DFT results

Task: estimate the LDA result for TiNi6Ga (space group P4/mmm) (on the lattice of CoNi6Ga).
Answer: density of states within about 0.2 eV of the Fermi energy 0.758 states/eV per atom

Q: What does r2SCAN+D3(BJ) give for S2 Sn1 Ta1 Te2 (space group P3m1, trigonal)?
A: The density of states within about 0.2 eV of the Fermi energy is 0.589 states/eV per atom.

Q: What does PBEsol give for Ga3 Mg3 Ni2 Pd1 (space group P-6, hexagonal) (-1% uniaxial strain along [11-20])?
A: The density of states within about 0.2 eV of the Fermi energy is 0.438 states/eV per atom and the uniaxial stress (tension positive) is -0.940 GPa.

Task: estimate the r²SCAN result for RuAgCu2 (space group P2/m) (+2.4% biaxial strain in the (001) plane).
Answer: density of states within about 0.2 eV of the Fermi energy 0.459 states/eV per atom, average Fermi velocity 4.931 10⁵ m/s, elastic strain energy 16.34 meV/atom and ⟨σ∥⟩ (tension positive) 7.632 GPa

Q: What does PBEsol give for Cu3 Ga1 Te4 (space group I-42m, tetragonal)?
A: The density of states within about 0.2 eV of the Fermi energy is 0.583 states/eV per atom, the arithmetic mean of the Voigt and Reuss shear moduli is 13.22 GPa, the Hill-averaged Young's modulus is 37.01 GPa, the elastic modulus C11 is 70.77 GPa, the elastic modulus C12 is 56.58 GPa and the elastic modulus C13 is 56.47 GPa.

Task: estimate the r²SCAN result for Hg1 Pb3 Te4 (space group P4/mmm, tetragonal).
Answer: density of states within about 0.2 eV of the Fermi energy 0.363 states/eV per atom

Q: What does r2SCAN+rVV10 give for Ti2Ru7 (space group Fmmm) (on the lattice of Ti2Al7)?
A: The density of states within about 0.2 eV of the Fermi energy is 1.476 states/eV per atom.

Q: What does PBEsol give for Cu1 Se2 Sr1 (space group Cmcm, orthorhombic) (-1.2% biaxial strain in the (001) plane)?
A: The density of states within about 0.2 eV of the Fermi energy is 0.137 states/eV per atom, the elastic strain energy is 2.367 meV/atom and the ⟨σ∥⟩ (tension positive) is -1.210 GPa.

Q: What does r²SCAN give for In1 Sn4 Sr1 (space group Immm, orthorhombic)?
A: The density of states within about 0.2 eV of the Fermi energy is 0.368 states/eV per atom.

Q: What does r²SCAN give for Ta6 Ti2 Zr1 (space group C2/m, monoclinic)?
A: The density of states within about 0.2 eV of the Fermi energy is 1.552 states/eV per atom, the arithmetic mean of the Voigt and Reuss shear moduli is 41.15 GPa, the Hill-averaged Young's modulus is 113.8 GPa, the ν (Hill average) is 0.383, the isotropic aggregate VP is 4.113 km/s and the polycrystalline transverse sound velocity is 1.792 km/s.

Q: What does r²SCAN give for Al7 Ir1 (space group Fm-3m, cubic)?
A: The density of states within about 0.2 eV of the Fermi energy is 0.379 states/eV per atom.

Q: What does r²SCAN give for F5 O1 V2 (space group C2, monoclinic) (remark: doubtful: the run may have ended in a false, metastable or unconverged electronic or spin state)?
A: The density of states within about 0.2 eV of the Fermi energy is 0.429 states/eV per atom.

Q: What does PBEsol give for Pd7 Tl1 (space group Fm-3m, cubic) (on the lattice of Pd7Al)?
A: The density of states within about 0.2 eV of the Fermi energy is 1.305 states/eV per atom.

Q: What does PBEsol give for Co1 I1 O6 Rb1 (space group P312, trigonal)?
A: The density of states within about 0.2 eV of the Fermi energy is 0.510 states/eV per atom, the spin polarization near the Fermi level is -99.12 % and the largest local magnetic moment (spin contribution) is 0.686 μ_B.

Q: What does r²SCAN give for Fe3Sn2 (space group R-3m) (at 4.5 GPa)?
A: The density of states within about 0.2 eV of the Fermi energy is 0.450 states/eV per atom, the spin polarization near the Fermi level is -13.97 % and the largest local magnetic moment (spin contribution) is 2.403 μ_B.
As measured, Fe3Sn2 (rhombohedral, R-3m) at ambient pressure has an ordered moment of 2.02 μB (for Fe, 4.2 K).

Q: What does TASK give for Cr2 N5 Nb2 Ta1 (space group Imm2, orthorhombic)?
A: The density of states within about 0.2 eV of the Fermi energy is 0.377 states/eV per atom, the spin polarization near the Fermi level is 12.00 % and the largest local magnetic moment (spin contribution) is 3.193 μ_B.

Task: estimate the r²SCAN result for Mo1 Nb7 (space group I4/mmm, tetragonal).
Answer: density of states within about 0.2 eV of the Fermi energy 1.265 states/eV per atom, arithmetic mean of the Voigt and Reuss shear moduli 15.29 GPa, Hill-averaged Young's modulus 44.65 GPa, elastic modulus C11 204.8 GPa, elastic modulus C12 203.2 GPa and elastic modulus C13 143.6 GPa

Q: What does MS1 give for In3Se (space group R-3m)?
A: The density of states within about 0.2 eV of the Fermi energy is 0.377 states/eV per atom and the average Fermi velocity is 9.075 10⁵ m/s.

Task: estimate the r²SCAN result for Nb1 O4 Pb2 (space group I4/mmm, tetragonal).
Answer: density of states within about 0.2 eV of the Fermi energy 0.391 states/eV per atom

Q: What does r2SCAN+SOC give for Ag2 Al3 Zn3 (space group R32, rhombohedral) (remark: doubtful)?
A: The density of states within about 0.2 eV of the Fermi energy is 0.173 states/eV per atom.

Q: What does r²SCAN give for TaMoRuCo4Rh (space group Amm2) (-3% uniaxial strain along [100])?
A: The density of states within about 0.2 eV of the Fermi energy is 0.734 states/eV per atom, the elastic strain energy is 16.78 meV/atom and the uniaxial stress (tension positive) is -14.39 GPa.

Q: What does rMS-RPBEl give for Ge2 Mn2 Tm1 (space group I4/mmm, tetragonal)?
A: The density of states within about 0.2 eV of the Fermi energy is 1.274 states/eV per atom, the spin polarization near the Fermi level is -74.81 % and the largest local magnetic moment (spin contribution) is 2.364 μ_B.
In the lab, Ge2 Mn2 Tm1 (I4/mmm) shows an ordered moment of 6.63 μB (polycrystal, for Tm, 2 K, neutron powder diffraction).

Task: estimate the AM05 result for Cu2 Sb1 Sn1 (space group P-6m2, hexagonal).
Answer: density of states within about 0.2 eV of the Fermi energy 0.381 states/eV per atom

Q: What does HSE06 give for C2 Sb1 Sn1 Zr4 (space group P-6m2, hexagonal) (at 3 GPa)?
A: The density of states within about 0.2 eV of the Fermi energy is 0.326 states/eV per atom.